Computed values

[EAM (force field)] Ag8Ni (No. 139): volume = 17 Å³ per atom
[vdW-DF-C09] AuIn3As2S2 (No. 115) (remark: without LO-TO splitting): highest zone-center phonon = 281 cm⁻¹
[DFT (PBEsol)] VC (P-6m2): bulk modulus = 293 GPa
[DFT (PBEsol)] Sr2ZrAu3Sb4 (No. 115) (remark: without LO-TO splitting): highest zone-center phonon = 209 cm⁻¹
[DFT (PBEsol)] HfNbGaC (No. 187), on the lattice of TiNbGaC: bulk modulus = 250 GPa
[DFT (PBEsol)] Hg3Zn4Te7 (Cm): shear modulus (Hill average) = 19.14 GPa, Young's modulus (Hill average) = 50.47 GPa, Poisson's ratio (Hill average) = 0.319, longitudinal speed of sound in a polycrystal = 3.245 km/s, transverse speed of sound in a polycrystal = 1.674 km/s
[DFT (PBEsol)] Co3Ni3Pt2 (No. 160): density of states within about 0.2 eV of the Fermi level = 1.515 states/eV per atom, spin polarisation near the Fermi level = -71.33 %, largest spin moment on one atom = 1.874 μB
[HSE06 hybrid DFT] Y2P (No. 129): bulk modulus = 78 GPa
[rev-vdW-DF2] ordered PdTe0.5Se1.5 (No. 7), -0.75% biaxial strain in the (010) plane: lattice constant a = 6.304 Å, lattice constant b = 6.365 Å, lattice constant c = 6.318 Å, density = 7.563 g/cm³, mean distance to the nearest neighbour = 2.572 Å, shortest distance from Te to its first shell of neighbours = 2.660 Å
[RPA@r²SCAN] H8N2ClF (No. 216): formation energy = -0.7 eV per atom
[r²SCAN+D3(BJ)] Ti2Re2S7Se (P3m1), at 2 GPa: density of states within about 0.4 eV of the Fermi level = 0.536 states/eV per atom, spin polarisation near the Fermi level = 22.76 %, largest spin moment on one atom = 0.692 μB
[PET-MAD-S 1.6+D3(BJ) (machine-learned potential)] C10H8N2S2 (P21/c), at 3 GPa: volume = 9 Å³ per atom; vs experimental value: C10H8N2S2 (P21/c) at ambient pressure: volume 10.94 Å³/atom (153 K, diffraction)
[HSE06@PBE] Ba2CdN2 (I4/mmm), -0.5% uniaxial strain along [110]: computed smallest direct gap = 1.181 eV
[HSE06 hybrid DFT] TiCr2TaC2 (No. 194) (remark: doubtful: the cells may be in different spin or electronic states, so their differences needn't come from the stated change): formation energy = 0.1 eV per atom
[AM05] Ni3Sb2 (Ibam), +2% biaxial strain in the (001) plane: computed band gap = 0.0 eV
[DFT (PBEsol)] Ta4Co3Ir3Al6 (Fmm2), Fmm2 order with 50% unlike pairs: magnetic moment = 0.1 μB per atom
[DFT (PBEsol)] Y6As5S (No. 12): formation energy = -1.7 eV per atom
[rev-vdW-DF2] CdSe (No. 194), started as NiAs type: density of states within about 0.2 eV of the Fermi level = 0.068 states/eV per atom, shear modulus (Hill average) = 12.06 GPa, Young's modulus (Hill average) = 34.07 GPa, elastic constant C11 = 85.10 GPa, elastic constant C12 = 55.76 GPa, elastic constant C13 = 48.25 GPa; vs experimental value: CdSe (P63mc): shear modulus 15.29 GPa (polycrystal, 295 K, from pulse-echo speeds of sound), Young's modulus 50 GPa
[DFT (PBEsol)] Zr4N2O5 (No. 108), -2% biaxial strain in the (110) plane: static dielectric constant = 25
[HSE06 hybrid DFT] Cr2Se2ClI (No. 25): computed band gap = 1.0 eV
[r2SCAN meta-GGA] FePt2Zn (No. 123), +1.2% biaxial strain in the (001) plane: density of states within about 0.2 eV of the Fermi level = 0.414 states/eV per atom, mean Fermi velocity = 5.975 10⁵ m/s, spin polarisation near the Fermi level = -52.59 %, largest spin moment on one atom = 3.297 μB, energy relative to the unstrained cell = 3.036 meV/atom, mean in-plane stress, positive in tension = 2.921 GPa
[r2SCAN meta-GGA] NbV2P (No. 63), -3% biaxial strain in the (001) plane, other dimensions held: density of states within about 0.2 eV of the Fermi level = 0.505 states/eV per atom, mean in-plane stress, positive in tension = -17.50 GPa
[r2SCAN meta-GGA] Pd4CuAgSn2 (No. 129), at 16 GPa: density of states within about 0.4 eV of the Fermi level = 0.350 states/eV per atom
[mBEEF] A15 Mo3Pt, at 10 GPa: volume = 15 Å³ per atom; vs experimental value: Mo3Pt (Pm-3n) at ambient pressure: volume 15.50 Å³/atom (diffraction)